DFT results

1. YI3 in R-3, No. 148: r²SCAN, of the electrons alone, at long wavelengths birefringence Δn 0.106, refraction index 2.027
2. Cs2TiOF4 in P4mm: r²SCAN+rVV10 pressure dependence of the mean index of refraction d⟨n⟩/dP 20.57 10⁻³ per GPa, maximum stress-optic coefficient 25.5 per TPa, largest longitudinal-mode acousto-optic figure of merit 48.57 10⁻¹⁵ s³/kg, Brillouin figure (n⁷p²/ρv)_max 286 10⁻⁹ m² s/kg
3. Na2GeO3 in Ama2, No. 40: r²SCAN+rVV10 formation energy -1.82 eV per atom
4. IrI3 in Cmcm, no spin: r²SCAN+rVV10 calculated band gap Eg 0.49 eV; vs experimental value: IrI3 (C2/m): band gap = 1.49 eV (powder, 295 K, diffuse reflectance)
5. Li2AcGa in Fm-3m, No. 225: r²SCAN+rVV10 ρ 5.81 g/cm^3, atomization energy per atom 2.75 eV per atom, DOS at the Fermi level 0.211 per eV per atom
6. Mg4In3N in P-3m1, No. 164: r2SCAN average volume per atom 19.9 Å3/atom
7. Li4ICl3 in Pm-3m, No. 221: r²SCAN+rVV10 magnetic moment 0.00 Bohr magnetons per atom
8. C2H5O2N in P3_2, No. 145: r²SCAN+D4 formation energy -0.63 eV per atom; vs experimental value: formation enthalpy = -528.6 kJ/mol (298.15 K, Active Thermochemical Tables evaluation)
9. Ca2AgPCl2 in P6_3/mmc, No. 194: r²SCAN+rVV10 with independent particles and HSE06's gap, at long wavelengths long-wavelength birefringence in the independent-particle approximation 0.392, long-wavelength refractive index (IPA) 2.38
10. CoGe in P-62m: PBE ρ 7.83 g/cm^3, atomization energy per atom 4.60 eV per atom, DOS at the Fermi level 0.30 per eV per atom; vs experimental value: CoGe (Ni3Sn4 type, C2/m): density = 8.24 g/cm³ (pycnometric)
11. HfMo2O8 in I-4m2: HSE06 calculated band gap Eg 3.93 eV
12. Th2MgSi2 in P4/mbm, No. 127, wavelength: 633, thickness: 10: PBEsol, from the optical spectrum intraband plasma energy ħω_p 3.58 eV
13. YBiNb2O8 in C2, No. 5: r²SCAN+rVV10 magnetic moment 0.00 Bohr magnetons per atom
14. Zr2In2Pb5C in R-3m, No. 166: r2SCAN calculated band gap Eg 0.00 eV
15. BiTaF6 in C2/m: r²SCAN+rVV10 magnetic moment 0.00 Bohr magnetons per atom
16. ScInO2 in R3m, No. 160: r²SCAN+rVV10 ρ 5.38 g/cm^3, energy above the convex hull of competing phases 247 meV per atom, atomization energy per atom 5.74 eV per atom, DOS at the Fermi level 0.05 per eV per atom